Simulation summary

Within r²SCAN, Li4GeS4 in I-4, tetragonal is found to have a mass per unit volume of 2.09 g/cc and a cohesive energy of the solid of 3.61 eV/atom. Experiment gives Li4GeS4 (orthorhombic, Pnma) a density of 2.255 g/cm³ (X-ray density).
Within r²SCAN, CeNiBC in P4/nmm, tetragonal (remark: the magnetic order is undecided) is found to have a magnetic moment per atom of 0.09 μB/atom.
Rb2LiCoF6 in R-3m, rhombohedral was studied in HSE06, where its HSE06 band gap equals 3.64 eV.
NaLiTiO3 in C2/m was studied in HSE06, where its formation enthalpy equals -2.62 eV/atom.
Within HSE06, Sr2Lu6O11 in Fdd2, orthorhombic is found to have a calculated VBM–CBM gap of 4.84 eV.
LiTa2MoH6 in C2/m, monoclinic was studied in r²SCAN, where its formation enthalpy equals -0.09 eV/atom.
PdZnAs in P-62m, hexagonal was studied in r²SCAN, where its mass per unit volume equals 8.42 g/cc, its cohesive energy of the solid equals 2.89 eV/atom and its total DOS at the Fermi energy equals 0.45 per eV per atom.
Np2MgIr3 in P6_3/mmc, hexagonal was studied in r²SCAN, where its mean atomic volume equals 18.3 Å³/atom.
NaBa2O in Cmme was studied in PBE, where its mean atomic volume equals 44.5 Å³/atom.
Within HSE06, tetragonal CsAuI3 in I4/mmm is found to have a mean atomic volume of 44.6 Å³/atom. In the lab, it shows a volume of 41.49 Å³/atom (297 K, diffraction).
Li2BeF4 in I-42m, tetragonal was studied in r²SCANh, where its calculated min. direct gap equals 10.10 eV, its mass per unit volume equals 2.35 g/cc and its signed distance to the hull of all other phases (positive above) equals 65 meV per atom.
Within r²SCAN+rVV10, LaBiO2I2 in P4mm is found to have a mass per unit volume of 6.87 g/cc, a signed distance to the hull of all other phases (positive above) of 20 meV per atom and a cohesive energy of the solid of 4.62 eV/atom.